Simulation summary

1. CdZnO2 (R3m), P substituting for O (next to 1 Cd and 3 Zn), 7.14% P: DFT (r2SCAN) (remark: doubtful) net μ$_{spin}$ per cell 1 μB
2. monoclinic Hf$_{3}$Ti$_{3}$Mo$_{2}$N$_{4}$ (C2): DFT (r2SCAN) enthalpy of formation -1.16 eV atom⁻¹
3. cubic YbTe (ytterbium monotelluride) (Fm$\bar{3}$m), (001)-oriented surface, 12.5 Å thick film: DFT (r2SCAN) γ$_{surf}$ 0.42 J/m²
4. half-Heusler TiPtSn (F-43m), neutral Pt-on-Sn antisite, 24-atom cell: DFT (PBEsol) mean radial displacement of the defect's first coordination shell (positive outward) 0.043 Å, maximum displacement of a host atom from its unrelaxed position 0.043 Å
5. Ge2InSbSe5 (P3m1), neutral Ge interstitial, 36-atom cell: rev-vdW-DF2 maximum displacement of a host atom from its unrelaxed position 0.541 Å
6. L21 MnNi$_{2}$In: DFT (PBEsol) DOS within ~0.4 eV of E$_{F}$ 0.700 states/eV per atom, spin polarization near E$_{F}$ -28.42 %, maximum local spin moment 3.578 μB [lab value: ordered moment 3.7 μB (for Mn, 15 K, XMCD)]
7. monoclinic ordered CdS$_{0.2}$Te$_{0.8}$ (Cm), $\mathrm{Al_{Cd}}$ (site 4 of 5), site fraction 1/15: DFT (PBE) (remark: doubtful) net μ$_{spin}$ per cell 0.379 μB, maximum local spin moment 0.019 μB
8. tetragonal RuAl$_{2}$(110) slab (I4/mmm), 8.9 Å thick film: DFT (PBE) γ$_{surf}$ 1.72 J/m²
9. 4H-BaRuO3 (P63/mmc), In substituting for Ru, 1 in 8: SevenNet-l3i5 (machine-learned potential) ΔE$_{sub}$ -1.04 eV
10. orthorhombic Ba$_{2}$Bi$_{3}$(010) slab (Immm), 11.7 Å thick film: PET-OMat-S (machine-learned potential) γ$_{surf}$ 0.34 J/m²
11. wurtzite aluminium phosphide(10$\bar{1}$0) slab (P6$_{3}$mc), 16.7 Å thick film: PBEsol+D3 EA 4.00 eV
12. monoclinic Sb$_{4}$SSe$_{2}$Te$_{3}$ (Cm): PBE+D3(BJ) a-axis lattice constant 19.39 Å, unit-cell edge length b 4.122 Å, cell parameter along the c axis 7.142 Å, ρ 6.215 g/cm3, avg. NN distance r$_{NN}$ 2.901 Å, conventional unit cell angle β 97.21 degrees
13. trigonal ordered Ga$_{0.25}$Al$_{0.75}$N(11$\bar{2}$0) slab (P3m1), 4.7 Å thick film: DFT (PBE) ionization potential (IP) 5.39 eV
14. hexagonal ordered W$_{0.75}$Mo$_{0.25}$S$_{2}$ (P$\bar{6}$m2), $\mathrm{Sc_{W}}$ (site 2 of 2), site fraction 1/12: PBE+D3(BJ) a-axis lattice constant 3.176 Å, cell parameter along the c axis 24.07 Å, average of the 6 shortest interatomic distances from the doping site 2.467 Å, relative change in mean atomic volume 0.711 %
15. orthorhombic NbWS$_{3}$Te (Pmm2): SCAN (remark: doubtful: it includes the strain energy of another functional's geometry) enthalpy of formation -0.82 eV atom⁻¹
16. rutile WO2 (P42/mnm), (110) surface, 3.5 Å film: DFT (r2SCAN) DOS within ~0.2 eV of E$_{F}$ 0.509 states/eV per atom
17. monoclinic Sc$_{2}$InCu$_{3}$O$_{6}$ (C2/m): LDA+U formation energy referenced to the R$\bar{3}$m phases of ScCuO$_{2}$ and InCuO$_{2}$ 25.04 meV/atom
18. tetragonal PbF$_{4}$ (lead(IV) fluoride) (I4/mmm), $\mathrm{V_{Pb}}^{×}$, cell size N$_{atoms}$ = 25: r²SCAN+rVV10 net μ$_{spin}$ per cell 4 μB, maximum local spin moment 0.959 μB
19. rhombohedral ordered AgCl$_{0.5}$Br$_{0.5}$ (R$\bar{3}$m), $\mathrm{Ag_{i}}^{×}$, -1.5% biaxial strain in the (0001) plane (cubic {111}), 28-atom supercell, referenced to the pure elements: DFT (PBEsol) (remark: doubtful: it includes the strain energy of another functional's geometry) formation energy E$_{f}$ 1.29 eV
20. tetragonal Cd$_{2}$ZnSe$_{3}$(100) slab (I$\bar{4}$m2), 4.3 Å thick film: DFT (PBEsol) EA 3.83 eV
21. monoclinic AlAgCu$_{2}$ (P2/m), $\mathrm{Au_{Ag}}$, Au doping level: 25%: DFT (r2SCAN) DOS within ~0.4 eV of E$_{F}$ 0.271 states/eV per atom
22. tetragonal ordered Ge$_{0.5}$Si$_{0.5}$O$_{2}$(001) slab (P$\bar{4}$2$_{1}$m), 5.6 Å thick film: hybrid DFT (HSE06) computed lowest direct band-gap energy E$_{dir}$ 5.045 eV
23. Cd4Hg2SeS5 (P3m1): Stillinger-Weber (force field) isotropic shear modulus μ (Hill approximation) 33.27 GPa, Hill-averaged Young's modulus 84.67 GPa, C$_{11}$ 109.8 GPa, C$_{12}$ 39.44 GPa, C$_{13}$ 36.58 GPa, C$_{33}$ 113.8 GPa
24. orthorhombic YSc$_{2}$N$_{3}$(010) slab (Immm), 9.4 Å thick film: DFT (PBEsol) (remark: doubtful: the gap is so narrow that the bands may be crossed or inverted) computed VBM–CBM gap 0.07 eV
25. Cs2TeBr5Cl (I4mm): DFT (r2SCAN) hole effective mass (harmonic mean over directions) 1.393 m_e
26. inverse perovskite Ti$_{3}$InN: DFT (PBEsol) cell volume per atom 14.3 Å3/atom
27. HfZrO4 (Pmmn), Ta substituting for Zr, 1 in 8: r²SCAN+rVV10 net μ$_{spin}$ per cell 1 μB, maximum local spin moment 0.373 μB
28. tetragonal InPbTe$_{2}$(110) slab (P4/mmm), 6.3 Å thick film: DFT (PBEsol) computed VBM–CBM gap 0.00 eV
29. monoclinic IrPtSi$_{2}$ (P2$_{1}$/m): DFT (PBE) DOS within ~0.4 eV of E$_{F}$ 0.162 states/eV per atom
30. cubic NbNi$_{2}$Al (Fm$\bar{3}$m), $\mathrm{Zr_{Nb}}$, site fraction 1/8: WC DOS within ~0.4 eV of E$_{F}$ 0.701 states/eV per atom
31. zinc-blende SiGe (F-43m): PET-OMat-S (machine-learned potential) bulk modulus 72 GPa
32. lonsdaleite (carbon) (P6$_{3}$/mmc), (0001)-oriented surface, H-passivated thin film, t = 6.2 Å: DFT (r2SCAN) z$_{max}$ − z$_{min}$ of the non-H nuclei in the slab 4.648 Å, minimum interatomic distance excluding H atoms 1.527 Å